Simulation summary

Crystal & Space group & System & observed & Functional & Remark & Result \\
\hline
Zr3MoAl2N2 & P3m1 & (11-20) surface, 4.8 Å film & - & r²SCAN+D3(BJ)-ATM & - & work function 3.36 eV \\
Ca₂PtP & Amm2 & - & - & r2SCAN & - & formation energy -1.11 eV atom⁻¹ \\
U₃FePt₂Ga₃ & P-6 & - & - & PET-OMat-S (machine-learned potential) & - & cell volume per atom 18.4 Å³ per atom \\
TaW₃Mo₄ & P2/m & - & - & PET-OMat-S (machine-learned potential) & - & formation energy -0.05 eV atom⁻¹ \\
rock-salt RbBr & Fm-3m & S substituting for Br, 1 in 16 & - & PBEsol & - & substitution energy E_sub 3.33 eV \\
MgGa & P-1 & cadmium-on-gallium substitution, 1 out of 16 & - & r2SCAN & - & electronic DOS in a window of about ±0.4 eV centered on the Fermi energy 0.300 states/eV per atom \\
Hf₂Rh₆C & Fm-3m & - & - & HSE12 & - & electronic DOS in a window of about ±0.2 eV centered on the Fermi energy 0.491 states/eV per atom \\
SnSi₅C₆ & P-4m2 & neutral tin vacancy defect, 48-atom supercell, elemental reference states & - & r2SCAN & - & formation enthalpy 4.50 eV \\
NbW₃S₆Se₂ & P3m1 & neutral tungsten vacancy defect (site 3 of 3), 48-atom supercell, elemental reference states & - & r²SCAN+D3(BJ) & - & formation enthalpy 5.56 eV \\
Ni₃Ag₅Au₄In₄ & P-43m & - & - & HSE06 & - & calculated band gap 0.00 eV \\
LaSnSe & I4/mmm & - & - & r2SCAN & - & a-axis lattice constant 4.219 Å; unit-cell edge length c 19.32 Å \\
SrHgSn & Cmc2₁ & zirconium-on-strontium substitution, 1 out of 8 & - & HSE06 & - & electronic DOS in a window of about ±0.4 eV centered on the Fermi energy 0.277 states/eV per atom \\
(11-20)-oriented LaLuO₃ surface & P3m1 & thickness t = 7.5 Å & LaLuO3 (Pnma): optical gap 5.6 eV (at an unstated temperature, on a single crystal) & PBEsol & - & calculated band gap 2.83 eV \\
ordered Sn₀.₅Si₂Ge₁.₅C & Imm2 & - & - & r²SCAN+D3(BJ) & - & calculated band gap 0.00 eV \\
IrPt₈ & I4/mmm & - & - & r2SCAN & - & cell volume per atom 15.2 Å³ per atom \\
Sc₃ZrGa₁₂ & P4/mmm & neutral scandium vacancy defect (site 1 of 2), cell size N_atoms = 32 & - & HSE06 & - & electronic DOS in a window of about ±0.4 eV centered on the Fermi energy 0.335 states/eV per atom \\
SrLaCoH6 & F-43m & neutral La interstitial, 36-atom cell, from the pure elements & - & HSE06 & doubtful: it includes the strain energy of another functional's geometry & formation enthalpy 5.16 eV \\
LaY₄Al₅ & P4/mmm & neutral yttrium antisite on the aluminum site (14-fold site), cell size N_atoms = 40 & - & r2SCAN & - & average nearest-neighbor outward relaxation at the defect site 0.053 Å; maximum change in position of a host atom 0.232 Å \\
CuFeCoSn₂ & Pmma & - & - & PBEsol & - & bulk modulus B 136 GPa \\
Ti2Ag3 & P4/nmm & - & - & r2SCAN & - & magnetic moment 0.14 μB per atom \\
InGa5As3Sb3 & Pm & neutral In-on-As antisite (site 3 of 3), 24-atom cell & - & r2SCAN & - & average nearest-neighbor outward relaxation at the defect site 0.101 Å; maximum change in position of a host atom 0.133 Å \\
tetragonal PbTiO3 & P4mm & Sb substituting for Ti, 1 in 8 & - & LDA & - & calculated occupied-unoccupied gap 0.000 eV \\
LaMnGe & P4/nmm & neutral manganese antisite on the lanthanum site, cell size N_atoms = 24 & - & BEEF-vdW & - & electronic DOS in a window of about ±0.4 eV centered on the Fermi energy 0.929 states/eV per atom; near-E_F spin polarization -36.01 %; total spin magnetic moment of the cell 18.25 μ_B; highest spin moment of any atom 3.411 μ_B \\
FeNiAu2 & P4mm & Ag substituting for Ni, 1 in 8 & - & PBEsol+DMFT & - & largest screened d-shell local moment in the paramagnetic phase 2.578 μ_B; max. instantaneous d moment 2.764 μ_B \\
Nb2VPd9 & P4/mmm & - & - & r2SCAN & - & a-axis lattice constant 3.939 Å; unit-cell edge length c 11.76 Å \\
LaAg₂Sn₂ & P4/nmm & - & - & LAK & doubtful: it includes the strain energy of another functional's geometry & formation energy -0.29 eV atom⁻¹ \\
Sc₂Rh₅P₂ & P4/mmm & neutral native rhodium interstitial, 36-atom supercell, elemental reference states & - & LDA & doubtful: it includes the strain energy of another functional's geometry & formation enthalpy 1.78 eV \\
(11-20)-oriented Ba₂PdSe surface & R-3m & thickness t = 6.8 Å & - & PBEsol & - & γ_surf 0.66 J/m2 \\
(100)-oriented BaMg₂As₂ surface & I4/mmm & thickness t = 4.3 Å & - & HISS+SOC & - & EA 2.30 eV \\
PtPd2Te4Se2 & Cm & - & - & PBEsol & doubtful: the average over energy may be far from the value at the Fermi level itself, and can even change the other way & electronic DOS in a window of about ±0.4 eV centered on the Fermi energy 0.416 states/eV per atom \\
In2TeS4 & I4/m & (100) surface, 7.3 Å film & - & r2SCAN & - & average nearest-neighbor distance 2.441 Å; slab thickness between the outermost nuclei 6.569 Å; minimum atomic pair distance r_min 2.409 Å \\
ferroelectric LiNbO₃ & R3c & vanadium-on-niobium substitution, 1 out of 8 & undoped LiNbO3 (R3c): optical gap 3.68 eV (direct, stoichiometric composition) & PBEsol & - & calculated largest E_g near the Fermi energy 2.941 eV; calculated occupied-unoccupied gap 2.941 eV \\